First-principles data

compound  symmetry  theory  average volume per atom [Å^3/atom]  experiment
Zr-Al compound Zr5Al4  P6_3/mcm  DFT (r2SCAN)  20  -
platinum molybdenum oxide (Pt2MoO4)  P2/c  DFT (r2SCAN)  12  -
tin tungsten oxide (Sn3WO6)  P2_1/m  DFT (r2SCAN)  18  -
W29Si40Bi8As2  P4/mmm  DFT (r2SCAN)  16  -
copper tungsten oxide (Cu2WO4)  I4_1/a  r2SCAN+U  19  Cu2WO4 (P1): volume 12.58 Å³/atom (diffraction)
tungsten iron silicide (WFeSi)  F-43m  DFT (r2SCAN)  14  -
zinc beryllium telluride (ZnBe2Te3)  P3m1  r2SCAN+rVV10  24  -
magnesium titanium nitride (MgTiN2)  I-42d  DFT (r2SCAN)  12  -